{"formula": "SnSb2Te4", "sg": "R-3m", "case": "-1.6% isotropic strain within the (0001) plane", "xc": "rev-vdW-DF2", "lattice strain perpendicular to the (0001) planes [%]": 1.881}
{"formula": "Li3CaMnN3", "sg": "R-3", "xc": "PBE", "calculated energy band gap [eV]": 0.94, "lab value": "band gap = 1.19 eV (powder, diffuse reflectance)"}
{"formula": "Al2NP", "sg": "P3m1", "xc": "r2SCAN", "remark": "without LO-TO splitting", "highest phonon wavenumber at q = 0 (without LO–TO splitting) [cm-1]": 665}
{"formula": "ZrGeSi", "sg": "F222", "case": "constrained to the TiGeSi lattice", "xc": "r2SCAN", "nearest-neighbor distance averaged over all atoms [Å]": 2.563, "mean distance d_avg of the 10 nearest atoms from the Zr site [Å]": 2.735}
{"formula": "Ga3AlB2N6", "sg": "Amm2", "xc": "vdW-DF-cx", "effective mass of electrons [m0]": 0.33}
{"formula": "NbTi2Al6", "sg": "C222", "xc": "PBEsol", "DOS within ~0.2 eV of EF [states/eV per atom]": 1.062}
{"formula": "molybdenum trioxide", "sg": "Ama2", "case": "constrained to the CrO3 lattice", "xc": "PBE+D3(BJ)", "remark": "doubtful", "effective mass of electrons [m0]": 5.70}
{"formula": "SnGeGaSb3Te8", "sg": "Pm", "case": "+2.4% uniaxial strain along [010], other dimensions held", "xc": "LDA", "DOS within ~0.4 eV of EF [states/eV per atom]": 0.410, "uniaxial tensile stress (negative in compression) [GPa]": 1.765}
{"formula": "Zn2TiGeO6", "sg": "R3", "xc": "PBEsol", "atomic volume [A^3/atom]": 9.9}
{"formula": "ordered Ta0.5Nb0.5C", "sg": "P-6m2", "xc": "PBE", "DOS within ~0.2 eV of EF [states/eV per atom]": 0.843, "average Fermi velocity [10⁵ m/s]": 3.438}
{"formula": "IrCoSi4", "sg": "P4/mmm", "xc": "PBE", "enthalpy of formation [eV/atom]": -0.47}
{"formula": "ordered ZnS0.25Se0.5Te0.25", "sg": "Pmm2", "case": "-1% strain applied along the [100] axis", "xc": "PBE", "effective mass of electrons [m0]": 0.11}